Computed values

Q: What does r²SCAN+rVV10 give for HfTe₂ (space group #164) (at 4 gigapascals)?
A: The volume per atom is 27.7 A^3/atom.

Task: estimate the PET-OMAD-S (machine-learned potential) result for RuNbN2 (space group P3m1) (at 6 GPa).
Answer: volume per atom 12.0 A^3/atom

Q: What does DFT-PBEsol give for Co₃NiSi₄ (space group #146)?
A: The volume per atom is 10.7 A^3/atom.

Task: estimate the EAM (force field) result for awaruite (FeNi₃).
Answer: volume per atom 10.4 A^3/atom
When FeNi3 (Pm-3m) is measured, the volume is 11.14 Å³/atom (diffraction).